strained cells' levels (r²SCAN, without spin-orbit coupling) run on zinc-blende GaP (space group F-43m), temperature: 300, bands: hse06, carriers: holes, doping: 19 finished: holes' deformation potential = 2.4 eV
r²SCAN+rVV10 run on lanthanum manganese thorium telluride LaMn2ThTe8 (space group P4mm), wavelength: 633, thickness: 10 finished: yellowness b* = -11, chroma C* = 11, share of sunlight that a flat surface absorbs = 55 %, transmittance of daylight through a film 10 nm thick = 63 %, width of the hyperbolic range of photon energy = 1.31 eV, contrast of the reflectance between polarisations at 633 nm = 6 points
r²SCAN+rVV10 run on sodium aluminum telluride NaAlTe2 (space group I-42d) finished: volume = 33.0 Å³/atom
HSE06 run on ordered BeTe0.8Se0.2 (space group R3m), temperature: 300 finished: lattice thermal conductivity along c at 300 K by the Boltzmann equation in HSE06 = 36.80 W/(m K)
r2SCAN run on magnesium titanium boride MgTiB4 (space group Pmmm), spin-orbit: if heavy finished: phonon-limited resistivity at 300 K along the best direction in r2SCAN, with any correction for spin-orbit coupling = 11.94 μΩ cm, ratio of the highest to the lowest resistivity by direction in r2SCAN, with any correction for spin-orbit coupling = 1.44, phonon-limited resistivity at 77 K by Ziman's formula in r2SCAN, with any correction for spin-orbit coupling = 0.38 μΩ cm, rise of the phonon-limited resistivity with temperature at 300 K = 0.559 % per K, Drude lifetime of the electrons at 300 K in r2SCAN, with any correction for spin-orbit coupling = 14.9 fs, plasma energy in r2SCAN, with any correction for spin-orbit coupling = 4.97 eV
r2SCAN run on Pd5Au7 intermetallic (space group Immm) finished: formation energy = -0.11 eV/atom
r²SCAN+rVV10 run on tetragonal SiS2 (space group I-42d) finished: volume = 21.7 Å³/atom [experimental value: volume = 21.34 Å³/atom (diffraction)]
r²SCAN+rVV10 run on Bi2SiTe4 (space group R-3m), (0001) surface finished: ionization potential = 5.09 eV
r2SCAN run on MgZnNBr (space group Pna2_1) (remark: without LO-TO splitting) finished: highest zone-center phonon = 723 cm-1
Meep, on r²SCAN with the gap of HSE06 run on ordered Cd0.25Zn0.75MnS2 (space group P-4), gap: HSE06, wavelength: 193, period: 100, width: 27, height: 150 finished: wire-grid extinction ratio at 193 nm = 49.1 dB, wire-grid transmittance at 193 nm = 35 %
r²SCAN+U+rVV10 run on Rb6Mn2ZrO2F10 (space group I4/mmm) finished: formation energy = -3.10 eV/atom
r²SCAN+rVV10 run on Rb3AsTe3(110) surface (space group C2/c) finished: surface energy = 0.24 J/m2
PBEsol+DMFT at 600 K with a fixed double counting run on CoPt3 intermetallic (space group Cmmm), double counting: fixed, bands: pbesol, kelvin: 600 (remark: with mostly assumed scattering) finished: paramagnet's power factor at 600 K by DMFT = 0.7 μW/(cm K²), paramagnet's electronic thermal conductivity at 600 K by DMFT = 58.5 W/(m K)
r²SCAN+rVV10 run on NaCl-type tin selenide finished: density = 6.12 g/cm³, energy above competing phases = 38 meV/atom, cohesive energy = 3.50 eV/atom, states at Fermi level = 0.01 per eV per atom [experimental value: SnSe (Pnma): density = 6.18 g/cm³ (theoretical (fully dense) density), cohesive energy = 619 kJ/mol (heats of formation)]
r²SCAN+rVV10 run on cesium tantalum sulfide CsTaS3 (space group P6_3/mmc) finished: magnetic moment = 0.00 μB/atom
rev-vdW-DF2 run on CAsOF7 (space group P2_1/c) finished: magnetic moment = 0.00 μB/atom